DFT results

compound & symmetry & method & result & lab value \\
\hline
NaLu2TaO4F4 & I-42m & HSE06 & theoretical E$_{g}$ (direct) 7.21 eV & - \\
tetragonal ZrF$_{4}$ & I4/mmm, #139 & PBE0 & net magnetic moment μ 0.00 μB/atom & - \\
orthorhombic Y$_{3}$FeO$_{6}$ & Amm2, #38 & r2SCAN & volume per atom 12.9 Å³ per atom & - \\
orthorhombic LaRhTe & Pnma, #62 & PBE & volume per atom 24.8 Å³ per atom & - \\
hexagonal LaAuSn & P$\bar{6}$2m, #189 & r2SCAN & volume per atom 25.9 Å³ per atom & - \\
orthorhombic GdPt & Pnma, #62 & r2SCAN & maximum atomic magnetic moment μ$_{max}$ 7.08 μ_B; magnetic polarization J 1.88 T; modulus of the electron spin polarization P(E$_{F}$) 9 %; energetic preference for ferromagnetism over the lowest-lying alternative ordering 4 meV per magnetic atom & net moment 3.35 μB/atom (at 4.2 K, from the spontaneous magnetisation) \\
KSiClO3 & R3m & r2SCAN+rVV10 & theoretical band gap E$_{g}$ 4.39 eV & - \\
RbAu4In4 & I4/m & r2SCAN+rVV10 & ΔE$_{f}$ -0.27 eV atom⁻¹ & - \\